DFT results

UAu2 (space group Cmmm) by BEEF-vdW → atomic volume 21.5 A^3/atom [measured: UAu2 (P-3m1): volume 20.30 Å³/atom (diffraction)]
SNF (space group P-42_1c), pressure: 2 GPa by r2SCAN+D3(BJ) → atomic volume 12.9 A^3/atom
CuPtCo2O4 (space group P2/m) by SevenNet-l3i5 (machine-learned potential) → atomic volume 10.8 A^3/atom
Sc6Zn5In (space group Cmmm) by N12 → atomic volume 18.8 A^3/atom
TiPt3Al5 (space group Imm2), under uniaxial strain of +1% in the [100] direction by PET-OMAD-S (machine-learned potential) → atomic volume 17.4 A^3/atom
EuAg2Si2 (space group I4/mmm), (110) biaxial strain, ε = +0.8% by PBEsol → atomic volume 18.8 A^3/atom [measured: unstrained EuAg2Si2 (I4/mmm): volume 19.37 Å³/atom (diffraction)]
BaCu2Ge (space group P6_3/mmc) by HSE06 → atomic volume 22.5 A^3/atom
Pd9CuSn2 (space group P4/mmm) by PBEsol → atomic volume 15.1 A^3/atom